| crystal | space group | lab value | method | calculated band gap [eV] |
|---|---|---|---|---|
| tetragonal Tl4PbTe3 | I4/mcm | band gap = 0.19 eV (tetragonal, single crystal, ellipsometry / UV-vis diffuse reflectance) | DFT-HSE06 | 0.37 |
| cubic CaSc3O3N | Pm-3m | - | DFT-r2SCAN | 0.00 |
| tetragonal Zn2GeTe4 | I-4 | - | r2SCAN+rVV10 | 0.55 |
| monoclinic CdInGaGeN4 | P21 | - | DFT-r2SCAN | 1.22 |
| orthorhombic BeSiS3 | C2221 | - | DFT-HSE06 | 3.67 |
| monoclinic PbSnS2 | P21/c | PbSnS2 (Pnma): optical gap = 1.05 eV | DFT-HSE06 | 1.52 |
| LaMn | Pm-3m | - | DFT-r2SCAN | 0.00 |
| TiNb3Zn | I4mm | - | DFT-r2SCAN | 0.00 |
| monoclinic Zn3Te2S | Cc | - | r2SCANh | 2.37 |
| tetragonal Ba3Bi2O6 | I4/mmm | - | DFT-HSE06 | 1.09 |
| rhombohedral La2Ti4O11 | R3c | - | DFT-HSE06 | 4.34 |
| orthorhombic ZnGa4As4S | Imm2 | - | DFT-r2SCAN | 1.15 |
| trigonal InSiSe3 | P-31m | - | DFT-HSE06 | 1.64 |
| orthorhombic CdZn2O3 | Cmc21 | - | HSE06+D3 | 1.90 |
| Ag2TaNbS4 | P-6m2 | - | DFT-HSE06 | 0.00 |
| tetragonal ZnSiTeO6 | P42nm | - | DD-r2SCANH with spin-orbit coupling | 4.47 |